Simulation summary

CaPdCuGa (R3m, No. 160) by r²SCAN+SOC => formation energy from the elements -0.51 eV/atom
MgAsPN4 (Cc, No. 9) by PBEsol => formation energy from the elements -0.30 eV/atom
YCu3Si2 (Cmmm, No. 65) by HSE06 => cell volume per atom 14.8 Å³/atom
La2RhPd (P4/mmm, No. 123) by PET-OMat-S (machine-learned potential) => min. optical phonon freq. at Γ (imag. as negative) 38.88 cm^-1
Ba4Ge3O10 (I4/mmm), +0.75% uniaxial strain along [110] by r2SCAN (remark: without LO-TO splitting) => highest-frequency Γ mode without LO–TO splitting 606 cm^-1
LiZnPO4 (I-4, No. 82), -1% uniaxial strain along [100] by DD-r²SCANH => calculated minimum vertical band gap 9.604 eV
BaCaPd4Zn4 (Cmmm, No. 65) by r2SCAN => near-Fermi-level density of states (DOS, window half-width ≈ 0.4 eV) 0.354 states/eV per atom, Hill shear modulus 19.54 GPa, Young's modulus (Voigt–Reuss–Hill average) 54.04 GPa, frequency of the highest optical mode at Γ in the computed cell 198.9 cm^-1, mixing enthalpy with respect to I4/mmm CaPd2Zn2 and I4/mmm BaPd2Zn2 15.56 meV/atom, VRH Poisson's ratio 0.383
3R-MoS2 (R3m, No. 160), -2% uniaxial strain along [1-100] by HSE06+D3 => calculated minimum vertical band gap 2.387 eV, elastic strain energy 5.425 meV/atom, stress along the uniaxial loading direction (positive for tension) -4.818 GPa
K2MgZrS4 (P2/m, No. 10) by PET-MAD-S 1.6 (machine-learned potential) (remark: without LO-TO splitting) => highest-frequency Γ mode without LO–TO splitting 327 cm^-1
CdGaSbSe (R3m, No. 160), -3% biaxial strain in the (0001) plane by PBEsol => elastic strain energy 19.29 meV/atom, average of the two in-plane principal stresses (tension taken as positive) -3.384 GPa
Ag2ZnSnSe3S (Cm, No. 8) by r2SCAN (remark: doubtful: the gap is so narrow that the bands may be inverted) => conduction-band effective mass 0.06 mₑ
ZrVInC (P-3m1, No. 164) by PBEsol+DMFT => maximum long-time d-shell magnetic moment in the paramagnetic phase 0.197 Bohr magnetons, maximum short-time (τ = 0) d-shell moment 1.830 Bohr magnetons, quasiparticle mass enhancement 1.167
CsLiCdS2 (I-4m2, No. 119) by MACE-MPA-0+D3(BJ) (machine-learned potential) => min. optical phonon freq. at Γ (imag. as negative) 49.62 cm^-1
MgCuZn2Se4 (I-42m) by r²SCAN+D3(BJ) (remark: doubtful: it includes the strain energy of another functional's geometry) => formation energy from the elements -0.75 eV/atom
IrGe (P213, No. 198), on the lattice of CoGe by MACE-MPA-0 (machine-learned potential) (remark: without LO-TO splitting) => highest-frequency Γ mode without LO–TO splitting 322 cm^-1
Si5C4Ge (Cm, No. 8) by r2SCAN => near-Fermi-level density of states (DOS, window half-width ≈ 0.2 eV) 0.087 states/eV per atom
Ba3La (Pm-3m, No. 221) by BEEF-vdW (remark: doubtful) => near-Fermi-level density of states (DOS, window half-width ≈ 0.2 eV) 2.004 states/eV per atom
In2SbGaAlAs5 (Cm), +1.5% uniaxial strain along [001] by PBEsol => cell volume per atom 26.5 Å³/atom
LaPdBi2 (P4/nmm, No. 129) by PET-OMat-S (machine-learned potential) => cell volume per atom 27.7 Å³/atom
WC-type RuB by LDA (remark: doubtful: it includes the strain energy of another functional's geometry) => formation energy from the elements -0.34 eV/atom
BaCuAlSi2 (I-4m2, No. 119) by LDA+SOC => near-Fermi-level density of states (DOS, window half-width ≈ 0.2 eV) 0.251 states/eV per atom
K4InI4Br (Cm, No. 8) by r2SCAN => formation energy from the elements -1.63 eV/atom
PtS (P42/mmc), -0.8% biaxial strain in the (110) plane by HSE06 => cell volume per atom 18.6 Å³/atom [lab value: unstrained PtS (P42/mmc): volume = 18.36 Å³/atom (diffraction)]
gamma-H2CdO2, +2% biaxial strain in the (001) plane by SevenNet-l3i5 (machine-learned potential) => cell volume per atom 10.6 Å³/atom [lab value: unstrained H2CdO2 (Cm): volume = 9.85 Å³/atom (diffraction)]
ZrTiNi2Ge4 (P4mm, No. 99), at 10 GPa by rev-vdW-DF2 => near-Fermi-level density of states (DOS, window half-width ≈ 0.2 eV) 0.664 states/eV per atom
ScGe2NbO6 (Amm2, No. 38) by r2SCAN => cell volume per atom 13.6 Å³/atom
AgGaSe2 (P-4m2) by PBEsol (remark: without LO-TO splitting) => highest-frequency Γ mode without LO–TO splitting 259 cm^-1 [lab value: AgGaSe2 (I-42d): highest zone-centre phonon = 254.8 cm⁻¹ (Raman scattering)]
CsRbCaCl4 (I4mm, No. 107), -1.2% biaxial strain in the (001) plane by HSE06 => calculated minimum vertical band gap 6.475 eV
Ca5MgTe6 (P31m) by optB88-vdW (remark: doubtful: it includes the strain energy of another functional's geometry) => mixing enthalpy with respect to P63mc MgTe and P63mc CaTe 24.93 meV/atom
YScIn2N4 (P4/mmm, No. 123), +1.2% biaxial strain in the (001) plane by r2SCAN (remark: without LO-TO splitting) => highest-frequency Γ mode without LO–TO splitting 523 cm^-1
Ca4Cu4SbAs3 (I4mm, No. 107), at 5 GPa by PBEsol => near-Fermi-level density of states (DOS, window half-width ≈ 0.4 eV) 0.140 states/eV per atom
Ag2Au (I4/mmm), +3% biaxial strain in the (001) plane, other dimensions held by r2SCAN (remark: without LO-TO splitting) => highest-frequency Γ mode without LO–TO splitting 128 cm^-1